Task: estimate the r2SCAN result for wolframite nickel tungsten oxide (uniaxially strained by +1% along [100]) (remark: not the ground state).
Answer: largest on-site spin moment 1.648 Bohr magnetons, energy relative to the unstrained structure 0.539 meV atom⁻¹ and uniaxial stress (tension positive) 1.642 GPa
In the lab, unstrained NiWO4 (P2/c) shows an ordered moment of 2.25 μB (single crystal, for Ni, single-crystal neutron diffraction).

Task: estimate the PBE result for hexagonal Mn6Sn4C in P6_3/mmc.
Answer: largest on-site spin moment 2.100 Bohr magnetons

Q: What does PBE+U give for hexagonal Eu2Re3Os in P6_3/mmc?
A: The largest on-site spin moment is 6.630 Bohr magnetons.

Task: estimate the PBE result for cubic GdTl3 in Pm-3m.
Answer: largest on-site spin moment 6.767 Bohr magnetons, ν (Hill average) 0.334, longitudinal sound velocity vl (polycrystalline) 2.387 km s⁻¹, polycrystalline transverse sound velocity 1.192 km s⁻¹ and Debye characteristic temperature from elastic data 131.5 K

Q: What does rSCAN give for orthorhombic KCeHf2O6 in Amm2 (pressurized to 15 GPa)?
A: The largest on-site spin moment is 0.961 Bohr magnetons.

Q: What does LDA give for tetragonal PbVO3 in P4mm (collinear AFM, moments changing sign from one (110) plane to the next)?
A: The largest on-site spin moment is 1.001 Bohr magnetons.

Q: What does r2SCAN give for KMnW2O8 in P-1?
A: The largest on-site spin moment is 3.710 Bohr magnetons.

Q: What does PBEsol give for Cs4CdNi3F12 in R-3m (+2.4% biaxial strain in the (0001) plane)?
A: The largest on-site spin moment is 1.673 Bohr magnetons, the energy relative to the unstrained structure is 4.033 meV atom⁻¹ and the mean in-plane normal stress in the tension-positive convention is 1.911 GPa.

Q: What does HSE06 give for triclinic FeC2N2S2 in P-1?
A: The largest on-site spin moment is 1.732 Bohr magnetons.
Experimentally, FeC2N2S2 (C2/m) has an ordered moment of 4.95 μB (for Fe, 10 K, neutron powder diffraction).

Q: What does PBE give for RbMnSb in P4/nmm?
A: The largest on-site spin moment is 4.096 Bohr magnetons.
Experiment gives RbMnSb (P4/nmm) an ordered moment of 4.22 μB (powder, for Mn, 9.9 K, neutron diffraction).

Q: What does HSE06 give for monoclinic EuGaO3 in C2/m?
A: The largest on-site spin moment is 5.896 Bohr magnetons.

Q: What does HSE06 give for β-manganese(IV) oxide?
A: The largest on-site spin moment is 2.515 Bohr magnetons.
Experimentally, it has an ordered moment of 2.34 μB (for Mn).

Q: What does HSEsol give for stannite copper manganese tin sulfide (+1.5% equibiaxial strain in (001), other strain components zero)?
A: The largest on-site spin moment is 4.203 Bohr magnetons.
As measured, unstrained Cu2MnSnS4 (I-42m) has an ordered moment of 4.28 μB (single crystal, for Mn, 2 K, single-crystal neutron diffraction).

Q: What does PBE give for PdCrO2 in C2/m (+1.5% uniaxial strain along [010])?
A: The largest on-site spin moment is 2.639 Bohr magnetons, the energy relative to the unstrained structure is 1.575 meV atom⁻¹ and the uniaxial stress (tension positive) is 3.143 GPa.
In the lab, PdCrO2 (R-3m) shows an ordered moment of 2.2 μB (for Cr, at 2 K, by neutron diffraction, on a single crystal).

Q: What does PBE give for cubic Cs2MoLiF6 in Fm-3m?
A: The largest on-site spin moment is 1.715 Bohr magnetons.

Task: estimate the r2SCAN result for cubic cerium hexaboride in Pm-3m (uniaxially strained by +1% along [111]).
Answer: largest on-site spin moment 0.749 Bohr magnetons, energy relative to the unstrained structure 0.630 meV atom⁻¹ and uniaxial stress (tension positive) 2.100 GPa
In the lab, unstrained CeB6 (CaB6 type, Pm-3m) shows an ordered moment of 0.7 μB (for Ce, 1.3 K).

Task: estimate the SCAN result for MnP-type iron monoarsenide in Pnma.
Answer: largest on-site spin moment 1.639 Bohr magnetons
When it is measured, the ordered moment is 0.5 μB (MnP type, for Fe, double helix magnetic order).

Task: estimate the HSE06 result for NaCl-type iron mononitride (remark: not the ground state).
Answer: largest on-site spin moment 3.665 Bohr magnetons

Q: What does PBE give for cubic GdAu in Pm-3m (pressurized to 4 GPa)?
A: The largest on-site spin moment is 6.789 Bohr magnetons.

Q: What does RPBE give for MnFeNiAl in F-43m?
A: The largest on-site spin moment is 2.799 Bohr magnetons.

Q: What does LDA give for HMnO2 in Pnma?
A: The largest on-site spin moment is 3.644 Bohr magnetons.

Q: What does TPSS give for orthorhombic Mn2SSe in C222?
A: The largest on-site spin moment is 4.094 Bohr magnetons.

Q: What does r2SCAN give for V2RhMoO8 in C2/m?
A: The largest on-site spin moment is 1.550 Bohr magnetons.

Q: What does PBE+U give for orthorhombic manganous sulfate in Cmcm ((100) biaxial strain, ε = +1.5%)?
A: The largest on-site spin moment is 4.566 Bohr magnetons.
As measured, unstrained MnSO4 (Cmcm) has an ordered moment of 4.8 μB (for Mn, 4.2 K, neutron powder diffraction).